Calculated properties

1. orthorhombic ordered W0.5Mo0.5N (Imm2), +1.2% [010] uniaxial strain: PBE V/N 10.3 Å3/atom
2. orthorhombic TiSnBa2O6 (Amm2), biaxially strained by +0.5% in the (001) plane: PBEsol longest Ti–X distance (X = first-shell neighbor) 1.960 Å, perpendicular strain ε_⊥ along the (001) normal -0.306 %
3. monoclinic Co3PtGe2Si2 (Pm): PET-MAD-S 1.6 (machine-learned potential) V/N 13.0 Å3/atom
4. hexagonal Co9Rh2Ir (P-62m), biaxially strained by +0.75% in the (0001) plane: PBE near-E_F spin polarization -34.68 %, largest single-site spin moment (m_max) 1.779 μB, strain energy per atom 1.717 meV per atom, average of the two in-plane principal stresses (tension taken as positive) 3.398 GPa
5. monoclinic CdBe5O6 (Cm): LDA V/N 8.1 Å3/atom
6. tetragonal PbSnGe2 (P-4m2), uniaxially strained by -3% along [001], zero transverse strain: PBEsol electronic DOS g(E_F) 0.098 states/eV per atom, strain energy per atom 6.535 meV per atom, applied uniaxial stress (σ > 0 for tension) -2.248 GPa
7. LaGeAlTiO6 (F-43m): SevenNet-0 (machine-learned potential) heat of formation -2.68 eV per atom
8. trigonal ordered Hg0.5Zn0.5S0.75Se0.25 (P3m1): PBEsol (remark: without LO-TO splitting) top zone-centre optical mode 328 cm-1
9. trigonal AlInScN3 (P3m1), P3m1 ordering, 17% unlike pairs: PBEsol relative energy vs. the P-3m1 ordering with 33% heteroatomic pairs -9.787 meV per atom
10. tetragonal NiPt2Fe (P4/mmm), +2% [001] uniaxial strain: SevenNet-0 (machine-learned potential) strain energy per atom 1.812 meV per atom, applied uniaxial stress (σ > 0 for tension) 2.261 GPa
11. Ag3AuCu2Sn2 (Amm2), at 10 GPa: PBE V/N 16.5 Å3/atom
12. monoclinic Ni3CoGeSi3 (Pm), biaxially strained by +2% in the (010) plane: r2SCAN DOS within ~0.2 eV of E_F 0.282 states/eV per atom, strain energy per atom 3.294 meV per atom, average of the two in-plane principal stresses (tension taken as positive) 1.984 GPa
13. trigonal ordered FeSe0.5Te0.5 (P3m1): PW91 (remark: doubtful: it includes the strain energy of another functional's geometry) heat of formation 0.06 eV per atom
14. rhombohedral ordered AlP0.25As0.75 (R3m), biaxially strained by -3% in the (0001) plane: GFN1-xTB (tight binding) strain energy per atom 17.89 meV per atom, average of the two in-plane principal stresses (tension taken as positive) -4.649 GPa
15. orthorhombic AlFeCo2 (Cmmm), Cmmm ordering, 67% unlike pairs: LDA magnetic moment 1.24 μB/atom [experiment: AlFeCo2 (Fm-3m): saturation moment per atom 1.317 μB]
16. Al4TeSeS2 (P3m1), +1% uniaxial strain along [11-20]: LDA (remark: doubtful: the gap is so narrow that the bands may be inverted) electron effective mass 0.62 mₑ